First-principles data

Compound & Space group & Case & Functional & Remark & Result & measured \\
\hline
ordered Hf$_{0.5}$Zr$_{1.5}$NiGeSi & Cm & ε$_{biax}$ = -3% in the (010) plane & r²SCAN & - & average volume per atom 16 A^3/atom & - \\
LiSeAsTe & Cm & - & optPBE-vdW & doubtful: the gap is so narrow that the bands may be crossed or inverted & theoretical lowest direct bandgap 0.311 eV & - \\
BaTl2Se2O8 & R-3m & +3.6% shear strain between [0001] and [11-20] & GGA-PBEsol & doubtful & hole effective mass (harmonic mean over directions) 2.109 m_0 & - \\
C$_9$H$_3$F$_2$NO$_2$S & C2/c & - & r2SCAN+D4 & - & average volume per atom 12 A^3/atom & - \\
Sr3Ga2Se6 & I4/mmm & - & r²SCAN & - & average volume per atom 28 A^3/atom & - \\
AuNiSn$_4$ & I-4m2 & - & r²SCAN & - & average volume per atom 23 A^3/atom & - \\
ZnAl$_2$GeN$_4$ & I-42m & - & HSE & - & theoretical band gap 4.3 eV & - \\
ZrFeCo$_4$ & F-43m & - & GAM & - & average volume per atom 13 A^3/atom & - \\
La$_2$Ni$_4$AlSi$_3$ & P-4m2 & - & MACE-MPA-0 (machine-learned potential) & - & formation enthalpy -0.8 eV atom⁻¹ & - \\
Ba2SH2 & I4/mmm & - & GGA-PBEsol & - & K$_0$ 41 GPa & - \\
Ti3Al & Pm-3n & - & HSE & - & average volume per atom 17 A^3/atom & Ti3Al (P63/mmc): volume 16.72 Å³/atom (300 K, diffraction) \\
TiSn2SSe5 & P3m1 & on the lattice of HfSn2SSe5 & r2SCAN+rVV10 & - & effective mass of electrons 0.44 m_0 & - \\
SrPbPI & Pmm2 & - & rVV10 & - & crystallographic density D$_x$ 4.242 g/cc; avg. NN distance r$_{NN}$ 2.913 angstrom; lattice parameter a 4.313 angstrom; lattice parameter b 4.906 angstrom; lattice parameter c 8.375 angstrom; mean distance d$_{avg}$ of the 2 nearest atoms from the I site 3.215 angstrom & - \\
Ag$_3$TiF$_7$ & Cm & - & GGA-PBEsol & - & average volume per atom 14 A^3/atom & - \\
Ti3MoAl2 & Cmmm & +1.5% biaxial strain in the (100) plane & EAM (force field) & - & average volume per atom 18 A^3/atom & - \\
ordered Cs$_{0.5}$K$_{0.25}$Rb$_{0.25}$Mg$_{0.5}$Cd$_{0.5}$Sb & Fmm2 & +2.4% uniaxial deformation along [100] & M11 & - & theoretical band gap 4.8 eV & - \\